First-principles data

PBE+D3(BJ) gives Cd3Sn5O8 (Imm2) a cell length a of 5.508 angstrom, a cell parameter along the b axis of 5.648 angstrom, a c-axis lattice parameter of 17.69 angstrom, a ρ of 6.390 g cm⁻³ and a mean distance to the closest neighbouring atom of 2.212 angstrom.
DFT-PBEsol predicts that the tungsten zirconium nitride W<sub>4</sub>ZrN<sub>5</sub> (I4/m, #87) (at 3 GPa) has a cell length a of 6.893 angstrom, a c-axis lattice parameter of 4.406 angstrom, a ρ of 14.22 g cm⁻³, a mean distance to the closest neighbouring atom of 2.091 angstrom and an average of the 6 shortest interatomic distances from the Zr site of 2.184 angstrom.
rev-vdW-DF2 gives the tungsten molybdenum tin telluride WMo<sub>2</sub>SnTe<sub>8</sub> (Pm, #6) (at 4 GPa) a cell length a of 6.293 angstrom, a cell parameter along the b axis of 3.497 angstrom, a c-axis lattice parameter of 13.42 angstrom, a ρ of 8.521 g cm⁻³, a mean distance to the closest neighbouring atom of 2.765 angstrom and an average of the 8 shortest interatomic distances from the Mo site of 2.774 angstrom.
DFT-PBEsol gives the lanthanum palladium cobalt silicide La<sub>2</sub>PdCoSi<sub>4</sub> (Amm2, #38) a cell length a of 6.513 angstrom, a cell parameter along the b axis of 3.928 angstrom, a c-axis lattice parameter of 11.48 angstrom, a ρ of 6.282 g cm⁻³ and a mean distance to the closest neighbouring atom of 2.520 angstrom.
DFT-PBEsol gives S1 Se1 Te2 Zn4 (C2, #5) (Amm2 site ordering) a cell length a of 8.185 angstrom, a cell parameter along the b axis of 11.52 angstrom, a c-axis lattice parameter of 4.091 angstrom, a ρ of 5.405 g cm⁻³ and a mean distance to the closest neighbouring atom of 2.443 angstrom.
DFT (LDA) predicts that KNa<sub>3</sub>Ga<sub>6</sub> intermetallic (I4mm, #107) ((001) biaxial strain, ε = +1.5%) has a cell length a of 5.952 angstrom, a c-axis lattice parameter of 13.23 angstrom, a ρ of 3.729 g cm⁻³, a mean distance to the closest neighbouring atom of 2.745 angstrom, a minimum first-shell distance around Ga of 2.421 angstrom and a largest Ga–ligand distance in the first coordination shell of 3.273 angstrom.
DFT-PBE gives GeSi2O6 (C222) (-1% uniaxial strain along [001]) a cell length a of 5.216 angstrom, a cell parameter along the b axis of 9.187 angstrom, a c-axis lattice parameter of 5.667 angstrom, a ρ of 2.749 g cm⁻³, a mean distance to the closest neighbouring atom of 1.647 angstrom and a ⟨ε<sub>⊥</sub>⟩ of 0.432 %.
DFT-PBE gives NaGa<sub>4</sub> intermetallic (I4/mmm, #139) a cell length a of 4.283 angstrom, a c-axis lattice parameter of 11.41 angstrom, a ρ of 4.790 g cm⁻³ and a mean distance to the closest neighbouring atom of 2.732 angstrom. Measurements on it find a = 4.23, c = 11.272 Å (diffraction).
DFT-PBE predicts that Co1 Ge1 Ni1 Si1 (P2<sub>1</sub>, #4) ((010) biaxial strain, ε = -0.5%) has a cell length a of 4.553 angstrom, a cell parameter along the b axis of 4.577 angstrom, a c-axis lattice parameter of 4.562 angstrom, a ρ of 7.628 g cm⁻³, a mean distance to the closest neighbouring atom of 2.367 angstrom and a minimum first-shell distance around Si of 2.353 angstrom.
DFT-PBE gives the lead zirconium titanium oxide Pb<sub>2</sub>ZrTiO<sub>6</sub> (Pmm2, #25) a cell length a of 4.066 angstrom, a cell parameter along the b axis of 5.776 angstrom, a c-axis lattice parameter of 5.943 angstrom, a ρ of 7.727 g cm⁻³ and a mean distance to the closest neighbouring atom of 2.050 angstrom.
rVV10 predicts that Mo4 Se3 Te5 (Pm, #6) (+1% strain applied along the [010] axis) has a cell length a of 6.252 angstrom, a cell parameter along the b axis of 3.499 angstrom, a c-axis lattice parameter of 13.63 angstrom, a ρ of 7.015 g cm⁻³, a mean distance to the closest neighbouring atom of 2.699 angstrom and a minimum first-shell distance around Te of 2.737 angstrom.
DFT-PBE predicts that H4 Na2 Ni1 O10 Se2 (P-1, #2) has a cell length a of 5.585 angstrom, a cell parameter along the b axis of 6.011 angstrom, a c-axis lattice parameter of 7.326 angstrom, a ρ of 3.332 g cm⁻³, a mean distance to the closest neighbouring atom of 1.556 angstrom and a minimum first-shell distance around Se of 1.652 angstrom. Experiment gives it a = 5.912, b = 7.182, c = 5.511 Å (structure determination, on the paper's own axes).